crystal & space group & case & experiment & method & atomic volume [Å³/atom] \\
\hline
ScTaN$_2$O & P4mm, #99 & pressurized to 10 GPa & - & MACE-MPA-0 (machine-learned potential) & 12.9 \\
C12H8AgN5O3 & C2 & - & volume 11.46 Å³/atom (293 K, diffraction) & r2SCAN+rVV10 & 10.5 \\
Cs$_2$ZnCl$_3$F$_2$ & Amm2, #38 & uniaxially strained by +1% along [010] & - & PET-OMAD-S (machine-learned potential) & 26.7 \\
ZrSnS$_2$Se$_2$ & Cm, #8 & -3% biaxial strain parallel to (010) & - & r²SCAN & 24.6 \\
Sn4GeSiC2 & Pm & at 4 GPa & - & PBEsol & 20.8 \\
Ti2Al3Co3 & R-3m & - & - & r²SCAN & 13.1 \\
MgAu$_2$Al & Fm-3m, #225 & - & - & TM & 16.4 \\
LiIr$_2$AuO$_6$ & R3, #146 & - & - & MACE-MPA-0 (machine-learned potential) & 11.0 \\